DFT results

Compound & Symmetry & System & experiment & Method & Remark & Result \\
\hline
PdAu & R-3m & +1% biaxial strain in the (0001) plane & - & DFT (PBE) & doubtful & electronic density of states near the Fermi level (within about 0.2 eV) 0.648 states/eV per atom \\
Na$_{2}$PO$_{8}$Br & P3, no. 143 & - & - & DFT (PBEsol) & - & volume per atom 27.0 Å³ per atom \\
intermetallic Ag$_{3}$Au$_{3}$Sn$_{2}$ & R3m, no. 160 & at the lattice parameters of Ag$_{3}$Cu$_{3}$Sn$_{2}$ & - & DFT (PBEsol) & - & average nearest-neighbor distance ⟨d$_{NN}$⟩ 2.748 angstrom; average distance from the Au site to its first coordination shell 2.908 angstrom \\
Sn$_{2}$CGe & P$\bar{4}$m2, no. 115 & - & - & PET-OMat-S (machine-learned potential) & without LO-TO splitting & top zone-centre optical mode 448 cm-1 \\
ZnHgTe$_{2}$ (zinc mercury telluride) & R3m, no. 160 & (0001) biaxial strain, ε = +2% & - & r2SCAN+SOC & - & strain energy 6.372 meV atom⁻¹; average in-plane normal stress (+ tensile, − compressive) 1.563 GPa \\
simple cubic elemental bismuth & - & - & - & DFT (PBEsol) & doubtful & mean carrier speed at the Fermi energy 16.93 10⁵ m/s \\
GeSi$_{4}$C & Imm2, no. 44 & - & - & DFT (PBE) & doubtful & electronic density of states near the Fermi level (within about 0.2 eV) 0.040 states/eV per atom \\
TiGeO4 & P-421m & -2.25% biaxial strain in the (001) plane & - & rigid-ion Morse (force field) & - & volume per atom 9.6 Å³ per atom \\
Hg$_{2}$SeTe & P$\bar{4}$m2, no. 115 & [110], [001] shear strain component = +1.8% & - & Stillinger-Weber (force field) & - & min. optical phonon freq. at Γ (imag. as negative) 58.23 cm-1 \\
AgLi$_{5}$O$_{2}$S & P4/mmm, no. 123 & ε_[100] = -0.75%, uniaxial & - & optB88-vdW & - & volume per atom 13.5 Å³ per atom \\
cubic ZrO2 & Fm-3m & - & - & DFT-LDA & - & electron effective mass m* 0.75 m₀ \\
magnesium silicon nitride & R3m, no. 160 & - & - & PET-OMAD-S (machine-learned potential) & - & formation energy per atom -0.95 eV atom⁻¹ \\
TaWCN & Pmm2 & -1% biaxial strain in the (001) plane & - & MACE-MPA-0 (machine-learned potential) & - & volume per atom 10.4 Å³ per atom \\
Hf2ZrTiO8 & I-42m & - & - & DFT (PBE) & - & volume per atom 11.1 Å³ per atom \\
TiSe2 & - & sheet, +1% biaxial strain in its plane & - & DFT (PBE) & - & electronic density of states near the Fermi level (within about 0.2 eV) 0.249 states/eV per atom; strain energy 0.775 meV atom⁻¹; mean in-plane stress (σ$_{xx}$ + σ$_{yy}$)/2 (negative in compression) 0.729 N/m \\
dicopper tin trisulfide & Cc, no. 9 & (001) biaxial strain, ε = +2% & Cu2SnS3 (Cc): a = 6.65, b = 11.53, c = 6.66 Å (powder, on the paper's own axes); unstrained Cu2SnS3 (monoclinic, Cc): density 4.708 g/cm³ (single crystal, X-ray density) & DFT (PBEsol) & - & cell length a 6.737 angstrom; lattice parameter b 11.66 angstrom; length of lattice vector c 6.556 angstrom; theoretical density 4.704 g/cm³; average nearest-neighbor distance ⟨d$_{NN}$⟩ 2.318 angstrom; minimum first-shell coordination distance d$_{min}$ of Cu 2.288 angstrom \\
CdZn$_{2}$Se$_{3}$ (cadmium zinc selenide) & P3m1, no. 156 & ε_[11$\bar{2}$0] = +0.5%, uniaxial & - & r2SCAN meta-GGA & - & cell length a 4.095 angstrom; length of lattice vector c 20.36 angstrom; theoretical density 5.371 g/cm³; average nearest-neighbor distance ⟨d$_{NN}$⟩ 2.484 angstrom; minimum first-shell coordination distance d$_{min}$ of Cd 2.603 angstrom; maximum distance from Cd to its first-shell neighbors 2.643 angstrom \\
Ba2HfZrO6 & Fm-3m & - & - & PET-OMat-S (machine-learned potential) & - & volume per atom 15.0 Å³ per atom \\
hafnium(IV) selenide & - & sheet, uniaxial ΔL/L$_{0}$ = +1.6% along the in-plane direction orthogonal to a shortest lattice vector & - & DFT-LDA & - & average nearest-neighbor distance ⟨d$_{NN}$⟩ 2.636 angstrom; geometric thickness (center to center of the outermost atoms) 3.099 angstrom; minimum first-shell coordination distance d$_{min}$ of Se 2.636 angstrom; maximum distance from Se to its first-shell neighbors 2.649 angstrom; in-plane transverse strain -0.291 % \\
Sr$_{2}$HfPbO$_{6}$ (strontium hafnium lead oxide) & P4/mmm, no. 123 & - & - & HSE06@PBE & - & calculated smallest direct gap 3.269 eV \\
Cu3Au-type Pd$_{3}$Mn & - & - & - & PET-OMat-S (machine-learned potential) & - & formation energy per atom -0.25 eV atom⁻¹ \\
Ni$_{2}$OSe & R$\bar{3}$m, no. 166 & - & - & DFT-LDA & - & electronic density of states near the Fermi level (within about 0.2 eV) 0.758 states/eV per atom; mean carrier speed at the Fermi energy 3.147 10⁵ m/s \\
TaNbP$_{2}$ (tantalum niobium phosphide) & Pc, no. 7 & (001) biaxial strain, ε = +1.5% & - & SevenNet-0 (machine-learned potential) & - & volume per atom 16.3 Å³ per atom \\
intermetallic TiW & Pm$\bar{3}$m, no. 221 & (001) biaxial strain, ε = -0.5% & - & DFT (PBE) & - & electronic density of states near the Fermi level (within about 0.2 eV) 1.672 states/eV per atom; mean carrier speed at the Fermi energy 4.442 10⁵ m/s; strain energy 0.517 meV atom⁻¹; average in-plane normal stress (+ tensile, − compressive) -0.931 GPa \\